Formula & Symmetry & Method & Remark & Bulk modulus [GPa] & experiment \\
\hline
HfZrVNb$_2$N$_5$ & Imm2, no. 44 & SevenNet-l3i5 (machine-learned potential) & - & 261 & - \\
wurtzite BP & P63mc & r²SCAN & - & 170 & BP (zinc blende, F-43m): bulk modulus 173 GPa (elastic measurements) \\
ScCu2AlO4 & P-3m1 & MACE-MPA-0 (machine-learned potential) & - & 136 & - \\
AlB2 & P6/mmm & PET-OMAD-S (machine-learned potential) & - & 185 & bulk modulus 170 GPa \\
Mg2Cd2Zn3O7 & R3m & SevenNet-0 (machine-learned potential) & - & 110 & - \\
face-centered cubic platinum & - & r²SCAN & - & 273 & bulk modulus 280 GPa (polycrystal, annealed, commercial purity) \\
ordered SrTe$_{0.75}$Se$_{0.25}$ & Pm-3m, no. 221 & SevenNet-0 (machine-learned potential) & - & 34 & - \\
Ge3C & Pmn21 & GGA-PBE & - & 88 & - \\
NbTa & Cmmm & GGA-PBE & - & 181 & - \\
Nb3Mo3RhAl & Pmm2 & PET-OMat-S (machine-learned potential) & - & 200 & - \\
Pd2GeSi & Pmma & PET-OMat-S (machine-learned potential) & - & 135 & - \\
titanium monosilicide (TiSi) & Cmmm, no. 65 & LDA & - & 151 & - \\
ordered Mg$_{0.25}$Zn$_{0.75}$Se & P3m1, no. 156 & SevenNet-0 (machine-learned potential) & - & 54 & - \\
ordered Na$_{1.5}$Li$_{1.5}$Bi & P3m1, no. 156 & PET-MAD-S 1.6 (machine-learned potential) & - & 19 & - \\
ordered Sc$_{0.5}$In$_{0.5}$N & P3m1, no. 156 & PET-OMat-S (machine-learned potential) & - & 177 & - \\
PdIn & Pm-3m & GGA-PBEsol & - & 138 & - \\
LuIn$_3$ & Pm-3m, no. 221 & CHGNet 0.3.0 (machine-learned potential) & - & 58 & - \\
marcasite-type ruthenium diarsenide & Pnnm, no. 58 & r²SCAN & - & 162 & - \\
ZrTi4N5 & I4/m & MACE-MPA-0 (machine-learned potential) & - & 245 & - \\
Sn$_5$C$_3$ & P-43m, no. 215 & PET-OMat-S (machine-learned potential) & - & 78 & - \\
CoNi2Cu & P3m1 & EAM (force field) & - & 149 & - \\
MoRu2Co & P-6m2 & MACE-MPA-0 (machine-learned potential) & - & 286 & - \\
rock-salt CrN & Fm-3m & LDA & not the ground state & 347 & bulk modulus 257 GPa (powder, 300 K, synchrotron X-ray diffraction in a large-volume press) \\
PbSi$_9$ & I-4m2, no. 119 & GFN1-xTB (tight binding) & - & 73 & - \\